Calculated properties

Q: What does r²SCAN give for PdKF3 (space group Pm-3m)?
A: The Voigt–Reuss–Hill shear modulus is 20.52 GPa, the Hill Young's modulus EH is 56.76 GPa, the elastic constant C11 is 133.9 GPa, the elastic constant C12 is 54.44 GPa, the elastic constant C44 is 12.75 GPa and the Poisson's ratio (Hill) is 0.383.

Q: What does r²SCAN give for a two-dimensional (2D) nanosheet of Ti3HfSe6S2 (using the HfSn3Se6S2 cell parameters)?
A: The calculated Eg is 0.54 eV.

Q: What does PW91 give for rock-salt InSb (space group Fm-3m) (-1% uniaxial strain along [111]) (remark: doubtful: the k-mesh, or the interpolation on it, may be too coarse)?
A: The density of states within about 0.2 eV of the Fermi energy is 0.616 states/eV per atom and the average Fermi velocity is 9.987 10⁵ m/s.

Q: What does LDA (VWN) give for FeCl2 (space group Fm-3m) (remark: not the ground state)?
A: The net spin moment is 1.33 μB per atom.
When FeCl2 (R-3m) is measured, the saturation moment per atom is 1.467 μB (single crystal, in a saturating field, 4.2 K, saturation magnetisation above the metamagnetic transition).

Task: estimate the GGA-PBE result for φ-In2Ag (biaxial ε∥ = +1.6%, (001) plane).
Answer: atomic volume 23.7 A^3/atom
Experiment gives unstrained In2Ag (I4/mcm) a volume of 22.17 Å³/atom (diffraction).

Task: estimate the SCAN result for Sc2BiLaO6 (space group R32) (using the LaBiAl2O6 cell parameters).
Answer: calculated Eg 2.42 eV

Task: estimate the r²SCAN result for tetragonal TiCaO3 (space group I4/mcm).
Answer: atomic volume 11.2 A^3/atom
In the lab, it shows a volume of 11.76 Å³/atom (298 K, diffraction).

Task: estimate the GFN1-xTB (tight binding) result for CoNiSi2 (space group Pmc21) (-1.5% biaxial strain in the (010) plane).
Answer: strain-induced change in total energy 3.747 meV/atom and average in-plane stress (tensile positive) -3.288 GPa